DFT results

rhombohedral LaAlO3 (space group R-3c), (11-20) surface, 8.0 Å film
functional: PBE+D3
remark: doubtful: it includes the strain energy of another functional's geometry
surface energy: 1.65 J/m²

Li3PSeS3 (space group Cm, No. 8)
functional: SevenNet-0+D3(BJ) (machine-learned potential)
energy of formation: -0.96 eV per atom

hexagonal GaTe (space group P63/mmc)
functional: r²SCAN+D3(BJ)
computed band gap: 0.28 eV
observed: GaTe (P63/mmc): smallest direct gap = 1.45 eV (film, optical transmission)

GeSi9 (space group Cm, No. 8), P_Si (site 6 of 9), on 1 of 27 sublattice sites
functional: DFT-PBE
lattice constant a: 12.85 Å
lattice constant b: 3.878 Å
lattice constant c: 9.472 Å
mean distance from the doped site to its 4 nearest neighbours: 2.352 Å
change in volume per atom: -0.886 %

cristobalite-type BAsO4 (space group I-4)
functional: PBE+D3(BJ)
computed smallest direct gap: 4.956 eV

HfZrSi2O8 (space group I-4m2), neutral Si vacancy (site 2 of 2), 36-atom cell, from the pure elements
functional: DFT-r2SCAN
defect formation energy: 16.01 eV

Heusler NbRu2Al, V_Nb⁰, 32-atom supercell
functional: DFT (LDA)
density of states within about 0.4 eV of the Fermi level: 0.435 states/eV per atom

AgIn(11-20) (space group P-6m2, No. 187), 6.4 Å slab
functional: DFT (LDA)
surface energy: 0.81 J/m²

bcc In(111), 18.7 Å slab
functional: r²SCAN+rVV10
remark: doubtful
density of states within about 0.2 eV of the Fermi level: 0.338 states/eV per atom

SnGeBi4Te8 (space group Cm, No. 8), two-dimensional crystal, N = 2 layers
functional: PET-OMat-S+D3(BJ) (machine-learned potential)
cleavage energy: 0.50 J/m²

Ag
functional: MACE-MPA-0 (machine-learned potential)
longitudinal speed of sound in a polycrystal: 3.437 km/s
transverse speed of sound in a polycrystal: 1.624 km/s
elastic Debye temperature: 207.6 K
observed: longitudinal speed of sound = 3.7 km/s, transverse speed of sound = 1.656 km/s (298 K, quasi-isotropic), Debye temperature = 215 K (fcc)

trigonal Se (space group P3121, No. 152), H_i⁰, 27-atom supercell
functional: r²SCAN+D4
remark: doubtful
net spin moment of the cell: 0.333 μB
largest spin moment on one atom: 0.093 μB